Calculated properties

crystal, symmetry, system, method, cell volume per atom [A^3/atom], experiment
tetragonal GaInAs2, P4/mmm, -, PET-OMat-S (machine-learned potential), 21.8, -
rhombohedral Al6Si5, R-3c, -, r2SCAN, 19.2, -
p-chloranil (C6Cl4O2), -, +4.5% (001) biaxial strain, r²SCAN+D3(BJ), 17.3, "unstrained C6Cl4O2 (P21/c): volume = 16.71 Å³/atom (123 K, diffraction)"
delta-Al3Ni2, P-3m1, -, r2SCAN, 13.5, -
CO2, R-3m, at 0.5 GPa, r²SCAN+D3(BJ), 13.1, "CO2 (Pa-3) at ambient pressure: volume = 14.82 Å³/atom (150 K, diffraction)"
tetragonal CoMn2Ge, P4/mmm, -1.5% (001) biaxial strain, rVV10, 12.0, -
rhombohedral La2Mg3O6, R3m, -, LDA, 15.0, -
orthorhombic AlIn2NSb2, F222, -, PBEsol, 21.3, -
orthorhombic Ga2InP2Sb, Imm2, +1% (010) biaxial strain, PET-OMAD-S (machine-learned potential), 24.5, -
Al4SbSe3, I4/mmm, -, MACE-MPA-0 (machine-learned potential), 21.0, -
tetragonal SnHfO4, P-4m2, 6 GPa, PBEsol, 10.9, -
SrNiSO6, P312, -, MS1, 11.6, -